Q: What does r2SCAN+U give for Ba2Fe2O5 in Pmma?
A: The V/N is 15 Å3/atom.

Task: estimate the HSE06+D3 result for AuTeI in P21/c.
Answer: V/N 30 Å3/atom
Measurements on it find a volume of 32.36 Å³/atom (diffraction).

Q: What does r2SCAN+rVV10 give for Cs2AgSbBr6 double perovskite in Fm-3m?
A: The V/N is 34 Å3/atom.

Q: What does DFT-r2SCAN give for TiFe4P12 in Im-3?
A: The V/N is 13 Å3/atom.

Q: What does DFT-r2SCAN give for BaCaSn in I4/mmm?
A: The V/N is 39 Å3/atom.

Task: estimate the DFT-r2SCAN result for KCl3 in C2/m.
Answer: V/N 34 Å3/atom

Q: What does DFT-r2SCAN give for Pa3NbS4 in Pm-3m?
A: The V/N is 20 Å3/atom.

Task: estimate the DFT-r2SCAN result for BaAg3Al2 in P6/mmm.
Answer: V/N 22 Å3/atom

Task: estimate the DFT-r2SCAN result for NaLiSiO3 in Pna21.
Answer: V/N 11 Å3/atom

Task: estimate the DFT-r2SCAN result for AgNiF4 in P21/c.
Answer: V/N 12 Å3/atom

Task: estimate the DFT-r2SCAN result for inverse spinel CuFe2O4 in Imma.
Answer: V/N 11 Å3/atom

Q: What does DFT-r2SCAN give for BaSrRh4Ge4 in P4/mmm (non-spin-polarized)?
A: The V/N is 20 Å3/atom.

Q: What does DFT-r2SCAN give for Rb2TlAgBr6 in Fm-3m?
A: The V/N is 34 Å3/atom.

Task: estimate the DFT-PBE result for Ca6Cu2Sn7 in C2/m.
Answer: V/N 27 Å3/atom
In the lab, it shows a volume of 26.78 Å³/atom (293 K, diffraction).

Task: estimate the DFT-r2SCAN result for SmIn6Ge in Pmma.
Answer: V/N 26 Å3/atom

Q: What does r2SCAN+D4 give for P2O2F4 in P-1?
A: The V/N is 15 Å3/atom.

Q: What does DFT-r2SCAN give for CsRbAgF6 in Cm?
A: The V/N is 18 Å3/atom.

Task: estimate the DFT-r2SCAN result for IrCuGe4 in I4/mcm.
Answer: V/N 19 Å3/atom

Task: estimate the r2SCAN+rVV10 result for CsPt2Te3 in R-3m.
Answer: V/N 32 Å3/atom

Task: estimate the r2SCAN+U result for Fe3CrO6 in Pc.
Answer: V/N 10 Å3/atom

Q: What does HSEsol give for Cs2NaSb7 in P1?
A: The V/N is 42 Å3/atom.

Q: What does DFT-PBE give for PbGeO3 in Pm-3m?
A: The V/N is 12 Å3/atom.
Experimentally, PbGeO3 (R-3) has a volume of 17.08 Å³/atom (293 K, diffraction).

Q: What does r2SCAN+rVV10 give for Sr2SeBr2 in P-3m1?
A: The V/N is 34 Å3/atom.

Task: estimate the r2SCAN+U result for SrLa3MgNiO8 in Cm.
Answer: V/N 13 Å3/atom